First-principles data

When hexagonal TlRa2PaO6 (#186) is calculated with DFT (r2SCAN), the formation energy is -2.70 eV per atom.
When orthorhombic FeGeO3(OH) (#31) is calculated with r2SCAN+U, the mass density is 5.24 g cm⁻³ and the energy relative to competing phases is 29 meV/atom.
When SrZn2N2 (P-3m1) is calculated with HSEsol, the computed band-gap energy is 1.76 eV. In experiments on it, the band gap is 1.6 eV (powder).
We ran DFT-PBE on antiperovskite Ca3BiN (Pm-3m) and found that its volume per atom is 23.7 Å^3/atom. Measurements on it find a volume of 23.36 Å³/atom (diffraction).
We ran DFT (r2SCAN) on calomel (HgCl) and found that its volume per atom is 28.2 Å^3/atom. In the lab, it shows a volume of 27.35 Å³/atom (diffraction).
When orthorhombic YPtZn2 (#63) is calculated with DFT (r2SCAN), the computed band-gap energy is 0.00 eV.
When orthorhombic NbVO4 (#19) is calculated with HSE06+D3, the computed direct gap E_g^dir is 1.85 eV and the mass density is 5.13 g cm⁻³.
When Mn2NBr (P4/mmm) is calculated with r2SCAN+rVV10, the formation energy is -0.49 eV per atom.
We ran DFT-PBE on Rb2CuFeO4 (I-4) and found that its magnetic moment per atom is 0.38 μ_B/atom.
We ran hybrid DFT (HSE06) on orthorhombic PtSnSe (#29) and found that its computed direct gap E_g^dir is 0.90 eV.
When rhombohedral Rb3Na2Ni2F12 (#160) is calculated with r2SCAN+U, the mass density is 3.76 g cm⁻³.
When L21 Pd2TiAl is calculated with DFT-PBE, the mass density is 7.81 g cm⁻³, the energy relative to competing phases is -28 meV/atom, the cohesive energy is 4.79 eV per atom and the Fermi-level density of states is 0.90 per eV per atom.
We ran hybrid DFT (HSE06) on tetragonal TlFeO2 (#122) and found that its volume per atom is 16.7 Å^3/atom.
We ran DFT-PBE on Tl10SeI8 (P31m) and found that its volume per atom is 44.5 Å^3/atom.
We ran DFT (r2SCAN) on tetragonal ordered LiGe0.5Si0.5 (#82) and found that its magnetic moment per atom is 0.00 μ_B/atom.
We ran DFT-PBE on α-FePO4 and found that its magnetic moment per atom is 0.00 μ_B/atom.